Formula, Symmetry, System, Functional, Result, experimental value
YMg₃AsP₂, "P3̄m1, no. 164", -, r2SCAN+rVV10, volume 22.6 Å³/atom, -
tungsten manganese carbide (WMn₃C), "Pm3̄m, no. 221", -, DFT (r2SCAN), bulk modulus 230 GPa, -
GaTa5O14, P2/c, no spin, DFT (r2SCAN), energy of formation -2.95 eV/atom, -
calcium silver silicide (Ca₃Ag₄Si₃), "Amm2, no. 38", -, DFT (r2SCAN), net moment 0.00 μB/atom, -
titanium manganese ruthenium germanide (Ti₃Mn₄Ru₂Ge₃), "I4/mmm, no. 139", -, DFT (r2SCAN), net moment 0.00 μB/atom, -
cubic SrF2, Fm-3m, (331) surface, DFT (r2SCAN), surface energy 0.58 J/m2, "SrF2 (fluorite, Fm-3m): surface energy 0.42 J/m² (controlled cleavage)"
hcp cobalt metal, -, -, DFT (r2SCAN), net moment 1.75 μB/atom, "saturation moment per atom 1.715 μB (single crystal, Magnetic balance from -183 degC up)"
B₆O₃N₄, "Fdd2, no. 43", -, DFT (r2SCAN), energy of formation -1.80 eV/atom, -
titanium manganese ruthenium phosphide (TiMn₃RuP₄), "C2/m, no. 12", -, r2SCAN+rVV10, largest atomic moment 3.26 μB; magnetisation 0.00 T; size of the spin polarisation at Fermi level 0.00 %; lead of parallel spins over the best other order -98 meV per magnetic atom, -
intermetallic Pd₂SnBi₂, "Cmc2₁, no. 36", -, r2SCAN+rVV10, energy of formation -0.32 eV/atom, -
iron mononitride, "P4₂/mnm, no. 136", -, DFT (r2SCAN), energy of formation -0.09 eV/atom, -
calcium lanthanum aluminum arsenide (Ca₃LaAlAs₄), "Pcca, no. 54", -, DFT (r2SCAN), volume 26.2 Å³/atom, -
actinium sulfide (AcS₂), "P4bm, no. 100", -, DFT (r2SCAN), volume 25.6 Å³/atom, -
Y2SbO5, P1, -, r2SCAN+rVV10, volume 13.7 Å³/atom, -
copper vanadium fluoride (CuVF₄), "P2₁/c, no. 14", -, r2SCAN+U, volume 11.8 Å³/atom, -
intermetallic Mn₄IrPt₂Ga, "I4̄m2, no. 119", -, DFT (r2SCAN), calculated band gap 0.00 eV, -
gold scandium oxide (AuScO), "P4/nmm, no. 129", -, DFT (r2SCAN), density 9.18 g/cm³; energy above competing phases 99 meV/atom; cohesive energy 5.78 eV/atom; states at Fermi level 0.12 per eV per atom, -
Mo5N4, Pmn21, no spin, DFT (r2SCAN), density 9.21 g/cm³; cohesive energy 5.72 eV/atom; states at Fermi level 0.308 per eV per atom, -
CaCo2O4, P4122, -, DFT (r2SCAN), volume 10.4 Å³/atom, -
nickel gallium zirconium nitride (NiGa₂ZrN₄), "Cm, no. 8", -, DFT (r2SCAN), volume 11.6 Å³/atom, -
tritantalum pentanitride, "Cmcm, no. 63", -, GW (G0W0@r2SCAN), calculated band gap 2.19 eV, -
mercury arsenide (HgAs₂), "P3̄m1, no. 164", -, r2SCAN+rVV10, volume 26.9 Å³/atom, -
Cs2CuNbS4, Imm2, -, DFT (r2SCAN), energy to give off solid S 1.33 eV per S atom; mass that the first step gives off as S 4.7 %, -
cobalt germanide (Co₇Ge), "C2/m, no. 12", -, DFT (r2SCAN), energy of formation 0.01 eV/atom, -